Computed values

Calculations on the (001) surface of Nb2HfO6 (space group P42/mnm) (4.5 Å film) with HSE06 hybrid DFT yield a calculated smallest direct gap of 3.123 eV.

With DFT (PBE), we obtain for a free-standing 2D crystal of ZrTiN2Cl2 (space group Pmm2) (3-layer-thick film) a calculated smallest direct gap of 0.168 eV.

Calculations on a free-standing 2D crystal of Ge2SbAlSe5 (space group P3m1) (1L) with HSE06@PBE yield a calculated smallest direct gap of 1.055 eV.

Calculations on Al3PN2(110) surface (space group Cmc21) (10.1 Å thick layer) with PBE0@PBE yield a calculated smallest direct gap of 4.212 eV.

Calculations on wolframite-type ScTaO4 (space group P2/c) with HSEsol yield a calculated smallest direct gap of 5.688 eV.

Calculations on the (010) surface of In2GaP3 (indium gallium phosphide) (space group Imm2) (12.1 Å thick layer) with HSE06@PBE yield a calculated smallest direct gap of 1.872 eV.

Calculations on the (100) surface of Cu2CdTiS4 (copper cadmium titanium sulfide) (space group I-42m) (10.9 Å thick layer) with DFT (PBE) yield a calculated smallest direct gap of 0.843 eV.

Calculations on c-BN(110) surface (6.4 Å thick layer) with non-SCC DFTB+LJ (tight binding) yield a calculated smallest direct gap of 4.388 eV. In the lab, BN (hexagonal (layered), P63/mmc) shows a smallest direct gap of 6.42 eV (film, 300 K, photocurrent excitation spectroscopy).

Calculations on GaAlAs2 (space group P3m1) with HSE06 hybrid DFT yield a calculated smallest direct gap of 1.554 eV.

Calculations on PbAs2O6(11-20) surface (space group P-31m) (5.0 Å thick layer) with HSE06 hybrid DFT yield a calculated smallest direct gap of 4.950 eV.

Calculations on rhombohedral AgSbTe2(11-20) surface (8.7 Å thick layer) with r2SCAN meta-GGA yield a calculated smallest direct gap of 0.677 eV.

With r2SCAN meta-GGA, we obtain for Al2In2BP5 (space group Cm) a calculated smallest direct gap of 1.150 eV.

With DFT-LDA, we obtain for chalcopyrite CuInS2(110) surface (3.9 Å thick layer) a calculated smallest direct gap of 1.450 eV. Experimentally, bulk CuInS2 (I-42d) has a band gap of 1.53 eV (bulk).

Calculations on Be2CdZnTe3Se(010) surface (space group Cm) (10.3 Å thick layer) with HSE06@PBE yield a calculated smallest direct gap of 2.883 eV.

Calculations on rhombohedral Sb2Se3 with r²SCAN+D3(BJ) yield a calculated smallest direct gap of 0.154 eV. In experiments on Sb2Se3 (phase not stated), the smallest direct gap is 1.17 eV (polycrystal, stoichiometric).

Calculations on the (100) surface of Mg4CdS5 (magnesium cadmium sulfide) (space group I-4m2) (4.0 Å thick layer) with DFT (PBEsol) yield a calculated smallest direct gap of 2.918 eV.

With HSE06@PBE, we obtain for zincblende GaP(110) surface (3.9 Å thick layer) a calculated smallest direct gap of 2.881 eV. As measured, bulk GaP (F-43m) has a smallest direct gap of 2.76 eV (300 K).

Calculations on a free-standing 2D crystal of 2H beta-GaSe (3-layer-thick film) with PBE+D3 yield a calculated smallest direct gap of 1.441 eV. As measured, bulk GaSe (P63/mmc) has a smallest direct gap of 1.97 eV (powder, diffuse reflectance).

With HSE06@PBE, we obtain for Na4SSe(101) surface (space group P4/mmm) (11.5 Å thick layer) a calculated smallest direct gap of 3.106 eV.

Calculations on wurtzite InP(10-10) surface (7.3 Å thick layer) with HSE06@PBE yield a calculated smallest direct gap of 1.746 eV. Experiment gives InP (P63mc) a band gap of 1.42 eV (nanostructure, 300 K, photoluminescence).

Calculations on SrCaSi (space group Pnma) with r2SCAN meta-GGA yield a calculated smallest direct gap of 0.670 eV.

Calculations on the (11-20) surface of Ge3Si (space group R3m) (6.0 Å film, hydrogen-capped) with DFT (PBE) yield a calculated smallest direct gap of 1.593 eV.

With HSE06@PBE, we obtain for the (010) surface of Si2N2O (space group Cmc21) (11.0 Å film) a calculated smallest direct gap of 4.741 eV.

With HSE06 hybrid DFT, we obtain for MgZn3O4 (magnesium zinc oxide) (space group P3m1) a calculated smallest direct gap of 2.921 eV. In the lab, Mg0.25Zn0.75O (alloy, wurtzite, P63mc) shows a band gap of 3.8 eV (film, 300 K, optical absorption).

With PBE0@PBE, we obtain for MgZnO2 (space group R3m) a calculated smallest direct gap of 4.072 eV. When MgZnO2 (alloy, P63mc) is measured, the band gap is 4.5 eV (film).

Calculations on marcasite-type OsP2(010) surface (11.8 Å thick layer) with HSE06 hybrid DFT yield a calculated smallest direct gap of 1.314 eV.

With HSE06+D3(BJ), we obtain for H-LaBO3(010) surface (5.1 Å thick layer) a calculated smallest direct gap of 5.312 eV.

Calculations on B20 FeSi with DFT (PBE) yield a calculated smallest direct gap of 0.175 eV. Measurements on it find a smallest direct gap of 0.07 eV (cubic FeSi (B20), single crystal, 7 K, spectroscopic ellipsometry).

With DFT (PBE), we obtain for MgAu2TiGe2 (magnesium gold titanium germanide) (space group R3m) a calculated smallest direct gap of 0.535 eV.

With PBEsol+D3, we obtain for the (001) surface of SnGeO4 (space group I41/a) (5.5 Å film) a calculated smallest direct gap of 1.219 eV.

Calculations on TlSe-type InTlTe2(101) surface (space group I4/mcm) (8.1 Å thick layer) with DFT (PBEsol) (remark: doubtful: the cells may differ in a second way, such as a distortion that only some of them made, so their differences needn't come from the stated change) yield a calculated smallest direct gap of 1.076 eV.

Calculations on Zn3STe2(010) surface (space group Cm) (12.6 Å thick layer) with DFT (PBEsol) yield a calculated smallest direct gap of 1.373 eV.